Calculated properties

We ran PBEsol on double perovskite cesium silver indium bromide and found that its G<sub>VRH</sub> is 10.95 GPa, its Young's modulus E in the Hill approximation is 29.15 GPa, its c<sub>11</sub> is 46.07 GPa, its c<sub>12</sub> is 20.16 GPa, its c<sub>44</sub> is 9.78 GPa and its Poisson's ratio (Hill) is 0.331.
When tetragonal titania in P4<sub>2</sub>/nmc, no. 137 is calculated with HSE06, the computed bandgap energy is 4.03 eV. In experiments on TiO2 (anatase, I41/amd), the band gap is 3.2 eV.
We ran PBEsol on orthorhombic Ni<sub>2</sub>CoFeB<sub>2</sub> in Fmm2, no. 42 (-2.4% uniaxial strain along [010]) and found that its D(E) averaged from about 0.2 eV below to about 0.2 eV above E<sub>F</sub> is 0.952 states/eV per atom, its electron spin polarization in an energy window around E<sub>F</sub> is -35.23 %, its largest local magnetic moment (spin contribution) is 1.601 μB, its strain energy is 4.355 meV per atom and its uniaxial normal stress (compression negative) is -7.207 GPa.
When monoclinic CuAg<sub>2</sub>O<sub>3</sub> in C2/c, no. 15 (+4.5% uniaxial strain along [100]) is calculated with PBEsol, the volume is 12.9 Å^3/atom.
When rhombohedral Sn<sub>3</sub>HfS<sub>8</sub> in R-3m, no. 166 (+1% biaxial strain in the (0001) plane) is calculated with PBEsol, the volume is 23.3 Å^3/atom.
When orthorhombic barium chloride in Pnma, no. 62 (-2.4% biaxial strain in the (001) plane) is calculated with PBEsol, the unit cell dimension a is 7.575 Å, the unit cell dimension b is 4.563 Å, the c is 9.526 Å, the mass density is 4.201 g/cm^3, the mean nearest-neighbor separation is 3.068 Å and the smallest first-neighbour distance of barium is 3.025 Å. In the lab, BaCl2 (Pnma) shows a = 7.878, b = 4.736, c = 9.436 Å (polycrystal, 295 K, X-ray diffraction, on the paper's own axes). In the lab, unstrained BaCl2 (Pnma) shows a density of 3.9 g/cm³ (298 K).
We ran LDA on rhombohedral RuMgSb<sub>2</sub> in R3m, no. 160 and found that its heat of formation is 0.38 eV/atom.
We ran PBEsol on a two-dimensional (2D) nanosheet of Ga<sub>2</sub>TeSe and found that its computed minimum direct energy gap is 1.262 eV.
We ran PET-OMat-S (machine-learned potential) on tetragonal Co<sub>6</sub>MoTa in P4/mmm, no. 123 and found that its heat of formation is -0.13 eV/atom.
We ran PW91 on cubic PTO and found that its Poisson's ratio (Hill) is 0.277, its longitudinal wave velocity of the polycrystalline aggregate is 6.069 km s⁻¹, its v<sub>t</sub> (polycrystal) is 3.373 km s⁻¹ and its Θ<sub>D</sub> (elastic) is 482.6 K. When PbTiO3 (phase not stated) is measured, the Poisson's ratio is 0.2 (approximate, ceramic with PbTiO3 main phase). When PbTiO3 (P4mm) is measured, the Debye temperature is 337 K (polycrystal, calorimetric, specific heat).
We ran LDA on VRh3 in Pm-3m (+0.8% uniaxial strain along [001]) and found that its computed bandgap energy is 0.00 eV.
When trigonal Sr<sub>3</sub>SiSe in P3m1, no. 156 is calculated with PBEsol, the volume is 33.3 Å^3/atom.
When orthorhombic Ni<sub>2</sub>Co<sub>3</sub>Si<sub>10</sub> in Immm, no. 71 (-1.2% uniaxial strain along [100]) is calculated with PET-OMat-S (machine-learned potential), the strain energy is 0.924 meV per atom and the uniaxial normal stress (compression negative) is -1.888 GPa.
We ran PBE+D3(BJ) on InSb3Se2Te4 in Cm and found that its heat of formation is -0.19 eV/atom.
We ran HSE06 on rock-salt lithium iodide (at 1 GPa) and found that its computed minimum direct energy gap is 5.372 eV. In the lab, LiI (Fm-3m) at ambient pressure shows a band gap of 6.0 eV.
When ReSnS2Se2 in P3m1 is calculated with r2SCAN+rVV10, the D(E) averaged from about 0.2 eV below to about 0.2 eV above E<sub>F</sub> is 0.425 states/eV per atom.
We ran PBE on tetragonal GaCo<sub>2</sub>Nb in P4/mmm, no. 123 and found that its heat of formation is -0.19 eV/atom.
We ran r2SCAN on rhombohedral ScGaO<sub>3</sub> in R-3c, no. 167 and found that its volume is 11.6 Å^3/atom.
We ran HSE06 on an ultrathin sheet of In<sub>2</sub>GaAlSe<sub>6</sub> (both in-plane lattice constants changed by +3%) and found that its computed bandgap energy is 1.94 eV.
When HfCu3 in P63/mmc is calculated with vdW-DF-cx, the D(E) averaged from about 0.4 eV below to about 0.4 eV above E<sub>F</sub> is 0.800 states/eV per atom.
When Ca4Bi2O in I4/mmm (-3% uniaxial strain along [001]) is calculated with MACE-MPA-0+D3(BJ) (machine-learned potential), the volume is 25.7 Å^3/atom.
We ran SevenNet-l3i5 (machine-learned potential) on rhombohedral aluminium sulfide in R-3c, no. 167 (+1% biaxial strain in the (0001) plane) and found that its volume is 17.8 Å^3/atom.
When a two-dimensional (2D) nanosheet of BiSbTe<sub>3</sub> (+0.5% biaxial strain in its plane) is calculated with PBEsol, the IP is 5.14 eV.
When orthorhombic Ga<sub>2</sub>BP<sub>3</sub> in Imm2, no. 44 (at 20 GPa) is calculated with r2SCAN, the first-shell B bond distance (max.) is 1.985 Å and the volumetric strain is -13.19 %.
We ran PBE on hexagonal YNMO in P-6m2, no. 187 and found that its net magnetic moment μ is 0.38 μB per atom. Experiment gives Y2NiMnO6 (P21/c) a saturation moment per atom of 0.497 μB (polycrystal, 5 K, magnetization up to 5 T).
We ran PBE on fcc gold and found that its volume is 17.9 Å^3/atom. In experiments on it, the volume is 16.88 Å³/atom (293 K, diffraction).
We ran r2SCAN on hexagonal palladium(II) oxide in P6<sub>3</sub>mc, no. 186 (remark: doubtful: a missing or small moment may come from starting with too little spin, or none) and found that its energy difference ΔE with respect to the P42/mmc phase is 567.4 meV per atom.
When tetragonal calcium titanium oxide perovskite is calculated with GLLB-SC (remark: doubtful), the electron band mass is 0.98 m0.
When monoclinic Ti<sub>2</sub>V<sub>2</sub>Si<sub>3</sub>Sn in Pm, no. 6 is calculated with PET-OMat-S (machine-learned potential), the G<sub>VRH</sub> is 62.41 GPa, the Young's modulus E in the Hill approximation is 162.3 GPa, the Poisson's ratio (Hill) is 0.301, the longitudinal wave velocity of the polycrystalline aggregate is 6.388 km s⁻¹, the v<sub>t</sub> (polycrystal) is 3.410 km s⁻¹ and the Θ<sub>D</sub> (elastic) is 454.9 K.
When GaAs in P63/mmc (on the lattice of AlAs) is calculated with PBEsol, the lowest optical phonon frequency at Γ (imaginary shown as negative) is 101.1 1/cm.
We ran PBEsol on monoclinic HgCdMg<sub>3</sub>SSe<sub>4</sub> in Pm, no. 6 (+2.4% biaxial strain in the (001) plane) and found that its computed bandgap energy is 0.60 eV.
When orthorhombic In<sub>3</sub>Au<sub>3</sub>Hf<sub>2</sub> in Amm2, no. 38 is calculated with LAK, the D(E) averaged from about 0.2 eV below to about 0.2 eV above E<sub>F</sub> is 0.432 states/eV per atom.